Simulation summary

RhCoHf2 (P4/mmm, tetragonal) was studied in PET-OMat-S (machine-learned potential), where its enthalpy of formation equals -0.62 eV/atom. LaH2Cl (R-3m, rhombohedral) was studied in LDA (remark: doubtful: it includes the strain energy of another functional's geometry), where its enthalpy of formation equals -1.40 eV/atom. Within SevenNet-0 (machine-learned potential), TiNiAl4 (I212121) is found to have an enthalpy of formation of -0.40 eV/atom. Within optB88-vdW, ZnCu2Au6 (Fmmm, orthorhombic) is found to have an enthalpy of formation of -0.09 eV/atom. HoSb2O4Cl (P4/mmm, tetragonal) was studied in r²SCAN, where its enthalpy of formation equals -2.22 eV/atom. Within r²SCAN, Ca2Rh3Zn (R-3m) (remark: doubtful: it includes the strain energy of another functional's geometry) is found to have an enthalpy of formation of -0.51 eV/atom. Within MACE-MPA-0 (machine-learned potential), Mo11Co (Immm, orthorhombic) is found to have an enthalpy of formation of 0.07 eV/atom. CdNi2Sc3 (P4/mmm, tetragonal) was studied in PET-OMat-S (machine-learned potential), where its enthalpy of formation equals -0.44 eV/atom. Within HSE, Ti6In2N (P-3m1) is found to have an enthalpy of formation of -0.60 eV/atom. SnHgCu2SeTe3 (Ama2, orthorhombic) was studied in GGA-PBEsol, where its enthalpy of formation equals -0.14 eV/atom. SnInPd2 (Pmmm, orthorhombic) was studied in r²SCAN, where its enthalpy of formation equals -0.31 eV/atom. Within r²SCAN, cadmium sulphide (Cmcm, orthorhombic) (remark: doubtful: it includes the strain energy of another functional's geometry) is found to have an enthalpy of formation of -0.62 eV/atom. Experiment gives CdS (greenockite, P63mc) a formation enthalpy of -161.9 kJ/mol, or -0.839 eV/atom (298.15 K). CuAg7 (P4/mmm, tetragonal) was studied in HSE (remark: doubtful: it includes the strain energy of another functional's geometry), where its enthalpy of formation equals 0.02 eV/atom. Within GGA-PBEsol, Al3Ga2NP4 (R3m, rhombohedral) is found to have an enthalpy of formation of -0.49 eV/atom. Within SevenNet-0 (machine-learned potential), Cu2BeGeS4 (Ama2, orthorhombic) is found to have an enthalpy of formation of -0.50 eV/atom. Within PET-OMAD-S (machine-learned potential), Cu4HfMg (F-43m, cubic) is found to have an enthalpy of formation of -0.16 eV/atom. Hf3Ga5 (Pmmm) was studied in GGA-PBEsol, where its enthalpy of formation equals -0.49 eV/atom. Within SOGGA11, Sn2InPd3 (P-6m2, hexagonal) is found to have an enthalpy of formation of -0.53 eV/atom. zinc hexafluorotitanate (P-31c, trigonal) was studied in SevenNet-0 (machine-learned potential), where its enthalpy of formation equals -2.96 eV/atom. Within MS1, AlMo4 (I4/m, tetragonal) is found to have an enthalpy of formation of -0.11 eV/atom. Within r²SCAN, vysotskite (PdS) (P42/m) is found to have an enthalpy of formation of -0.48 eV/atom. As measured, it has a formation enthalpy of -75 kJ/mol (298 K, thermochemical tables). Al4NP2Sb (P3m1, trigonal) was studied in AM05 (remark: doubtful: it includes the strain energy of another functional's geometry), where its enthalpy of formation equals -0.31 eV/atom. Within rSCAN, Ag3AsO3 (R3c, rhombohedral) (remark: doubtful: it includes the strain energy of another functional's geometry) is found to have an enthalpy of formation of -0.62 eV/atom. Within r²SCAN, Al5Cu2NiRh2 (Cm, monoclinic) is found to have an enthalpy of formation of -0.58 eV/atom.